HSEsol predicts that α-MnO4S (remark: in its own antiferromagnetic order) has a magnetic moment per atom of 0.0 Bohr magnetons per atom. r2SCAN+D3 gives Sr2CuO2Br2 (space group I4/mmm) (remark: in its own antiferromagnetic order) a magnetic moment per atom of 0.0 Bohr magnetons per atom. HSE06+D3 predicts that Au2V (space group Cmcm) (remark: in its own antiferromagnetic order) has a magnetic moment per atom of 0.0 Bohr magnetons per atom. HSE gives Cr2O12S3 (space group R-3) (remark: in its own antiferromagnetic order) a magnetic moment per atom of 0.0 Bohr magnetons per atom. rVV10 gives magnetite (Fe3O4) (space group Fd-3m) a magnetic moment per atom of 0.6 Bohr magnetons per atom. In experiments on it, the saturation moment per atom is 0.6 μB (0 K). LAK gives penroseite (NiSe2) (remark: in its own antiferromagnetic order) a magnetic moment per atom of 0.0 Bohr magnetons per atom. vdW-DF-cx gives α-Co2O4Si (remark: in its own antiferromagnetic order) a magnetic moment per atom of 0.0 Bohr magnetons per atom. r2SCAN+rVV10 gives A15 GaV3 (remark: in its own antiferromagnetic order) a magnetic moment per atom of 0.0 Bohr magnetons per atom. revPBE+D3 gives Ga5Gd3O12 garnet (remark: in its own antiferromagnetic order) a magnetic moment per atom of 0.0 Bohr magnetons per atom. PBE0 gives full-Heusler GeRu2V (remark: in its own antiferromagnetic order) a magnetic moment per atom of 0.0 Bohr magnetons per atom. revPBE predicts that TmPt2 (space group Fd-3m) (remark: 4f moments left out) has a magnetic moment per atom of 0.0 Bohr magnetons per atom. MS2 predicts that L12-ordered Fe3Pt has a magnetic moment per atom of 0.9 Bohr magnetons per atom. Experiment gives it a saturation moment per atom of 2.15 μB.